First-principles data

We ran r²SCAN on cubic BaFeO$_3$ in Pm$\bar{3}$m, no. 221 (biaxially strained by -1% in the (001) plane) and found that its magnetic moment is 0.8 μB/atom. In the lab, unstrained BaFeO3 (cubic perovskite, Pm-3m) shows a saturation moment per atom of 0.7 μB (powder, in a saturating field, magnetisation).
When tetragonal Sc$_3$In$_2$N$_5$ in I4/mmm, no. 139 is calculated with PET-OMAD-S (machine-learned potential), the formation energy is -1.2 eV/atom.
We ran PBE on hexagonal Zr$_6$FeTe$_2$ in P$\bar{6}$2m, no. 189 (biaxially strained by -3% in the (0001) plane) and found that its average volume per atom is 21 Å³ per atom.
When tetragonal HfTiN$_2$ in P4/mmm, no. 123 (uniaxial [110] strain of +0.8%) is calculated with PBEsol, the density of electronic states g(E) within roughly 0.2 eV on either side of the Fermi level is 0.394 states/eV per atom, the ⟨v$_F$⟩ is 7.645 10⁵ m/s, the total energy per atom referenced to zero strain is 1.200 meV per atom and the axial stress under uniaxial loading (tensile positive) is 4.726 GPa.
When rhombohedral AgNiAsBr in R3m, no. 160 (at 3 GPa) is calculated with PBE, the volumetric change is -4.723 %.
We ran PBE+D3(BJ) on rhombohedral BiSb$_3$Te$_6$ in R3m, no. 160 (biaxially strained by -4.5% in the (0001) plane) and found that its total energy per atom referenced to zero strain is 30.60 meV per atom and its mean in-plane stress σ$_∥$ (positive = tensile) is -3.138 GPa.
When trigonal Al$_3$PAs$_2$ in P3m1, no. 156 is calculated with PBE, the m$_h$* (harmonic average over directions) is 0.265 m0.
We ran GFN1-xTB (tight binding) on monoclinic W$_4$S$_5$Se$_3$ in Pm, no. 6 (biaxially strained by +1% in the (001) plane) and found that its average volume per atom is 18 Å³ per atom.